formula; space group; system; method; result; expt.
NaAlP; No. 12; -; derived from r²SCAN and from AFQMC on cohesion (with the RPA's size correction); volumetric cohesive energy from auxiliary-field quantum Monte Carlo 0.1529 eV/Å³; -
Cs2HgSe2; No. 55; -; a photovoltaic cell's simulation (drift-diffusion, with HSE06's gap and AMSET on r²SCAN's bands); "η_cell under lamp irradiation 0.103 %; fill factor under lamp illumination 50 %; short-circuit current per unit incident power under lamp illumination 1 mA/W; Voc (lamp illumination) 1.43 V"; -
Co3ZnB2; No. 12; (11-2) surface; DFT-r2SCAN; surface formation energy 2.2 J m-2; -
LaAgTa2O7; No. 119; -; DFT-r2SCAN; "shear elastic modulus 34 GPa; Young modulus 92 GPa"; -
Y4AsS3; No. 139; -; DFT-r2SCAN; magnetic moment 0.0 Bohr magnetons per atom; -
Ag3P11; No. 8; -; DFT-r2SCAN; "shear elastic modulus 36 GPa; Young modulus 90 GPa"; -
BaCd2O3; No. 59; -; DFT-HSE06; "computed smallest valence-to-conduction band separation at the same k-point 2.55 eV; crystallographic density Dx 7.08 g cm⁻³; energy above the convex hull of competing phases 14 meV atom⁻¹"; -
spinel silver(I) molybdate; -; -; DFT-HSE06; computed smallest valence-to-conduction band separation at the same k-point 3.60 eV; optical gap 3.38 eV (the highest of five samples, the lowest being 3.30 eV, at an unstated temperature, by diffuse reflectance, on a powder)
Nb5V; No. 12; -; DFT-r2SCAN; "highest magnetic moment on any atom 1.50 μ_B; magnetisation μ0M 0.00 T; spin polarization ratio at the Fermi energy (absolute value) 0.00 %; FM stabilisation energy against the most favourable competing order -50 meV per magnetic atom"; -
In2TeS4; No. 82; -; r²SCAN+rVV10; "crystallographic density Dx 4.38 g cm⁻³; energy above the convex hull of competing phases 227 meV atom⁻¹; crystal binding energy relative to isolated atoms 3.20 eV atom⁻¹"; -
Sn5Se6; No. 12; no spin; r²SCAN+rVV10; "crystallographic density Dx 5.40 g cm⁻³; crystal binding energy relative to isolated atoms 3.42 eV atom⁻¹"; -
Nb2Fe3Si; No. 194; -; DFT-r2SCAN; "highest magnetic moment on any atom 2.29 μ_B; magnetisation μ0M 0.00 T; spin polarization ratio at the Fermi energy (absolute value) 0.00 %; FM stabilisation energy against the most favourable competing order -23 meV per magnetic atom"; -
LaIrO3; No. 62; -; DFT-HSE06; computed bandgap energy 2.3 eV; -
Pd5PbAs; No. 123; -; DFT-r2SCAN; "crystallographic density Dx 11.52 g cm⁻³; energy above the convex hull of competing phases -25 meV atom⁻¹; crystal binding energy relative to isolated atoms 4.11 eV atom⁻¹; density of states at the Fermi energy 0.42 per eV per atom"; -
Ca2Au2Al; No. 15; -; DFT-r2SCAN; formation energy -0.7 eV atom⁻¹; -
CaAu3Si; No. 129; -; DFT-r2SCAN; mean atomic volume 20 Å³ per atom; -